DFT results

formula; space group; case; expt.; theory; result
SrO2 (strontium peroxide); #139; -; -; OFR2; computed Eg^dir 2.864 eV
MgLa2O4; Cmce; -; -; r2SCAN meta-GGA; computed Eg^dir 3.639 eV
B6NP5; Pmm2; -3% biaxial strain in the (001) plane; -; HSE06 hybrid DFT; "computed Eg^dir 1.822 eV; median of the optical transition energies 7.704 eV; strain energy per atom 28.04 meV/atom; mean biaxial stress (tension positive) -14.73 GPa"
Ag2AsOF5; Imm2; +2% biaxial strain in the (001) plane, other dimensions held; -; HSE06 hybrid DFT; "computed Eg^dir 3.336 eV; median of the optical transition energies 12.96 eV; strain energy per atom 1.982 meV/atom; mean biaxial stress (tension positive) 1.254 GPa"
Pb2SeTe; #31; -; PbSe0.5Te0.5 (alloy, Fm-3m): band gap = 0.3 eV (300 K, optical gap); HSEsol; computed Eg^dir 0.820 eV
Mg2AsP7; P1; -3% uniaxial strain along [001], other dimensions held; -; HSE06 hybrid DFT; "computed Eg^dir 1.089 eV; strain energy per atom 8.287 meV/atom; σ (uniaxial, tension positive) -4.468 GPa"
C4H12I4N2; #2; pressurized to 3 GPa; -; BLYP; computed Eg^dir 1.862 eV
kesterite Cu2ZnSnSe4; I-4; -; band gap = 1.0 eV (direct); r2SCAN0; computed Eg^dir 1.606 eV